[PBE0@PBE] β-digallium triselenide [No. 9]: calculated minimum vertical band gap = 2.668 eV [lab value: band gap 1.98 eV (β, 300 K, electrical)]
[DFT-r2SCAN] Hf2NbCN2 [No. 156], V_Nb[0], calculated in a cell of 24 atoms: density of states N(E) averaged over approximately EF ± 0.4 eV = 0.170 states/eV per atom
[DFT-PBEsol] ThPt2 [No. 227], Sr_Th, 1/8 substitution: energy of substitution = 0.3 eV
[SevenNet-0+D3(BJ) (machine-learned potential)] ordered Zr0.5Ti0.5Cl4 [No. 3]: formation energy per atom = -1.8 eV atom⁻¹
[DFT-PBEsol] Cd3F2BrCl3 [Fmm2] (remark: doubtful: the cell and its end members may not have kept one structure): alloy formation enthalpy from the I4/mmm parent compounds Cd3F2Br4 and Cd3F2Cl4 = 0.370 meV per atom
[DFT-PBEsol] reidite (zirconium orthosilicate), (001) surface plane, thickness t = 5.2 Å: calculated energy gap = 4.2 eV [lab value: bulk ZrSiO4 (I41/amd): band gap 7.1 eV (estimate from synchrotron-excited luminescence spectra)]
[HSE06@PBE] gallium(III) nitride, thin (10-10)-oriented layer, thickness: approx. 11 Å: calculated minimum vertical band gap = 2.668 eV
[DFT-PBEsol] Bi2V2O7Cl [No. 1], middle dopant–dopant configuration: total spin magnetic moment of the cell = 2 Bohr magnetons, largest local magnetic moment (spin contribution) = 0.640 Bohr magnetons, E(pair) − E(isolated defects) = 0.015 eV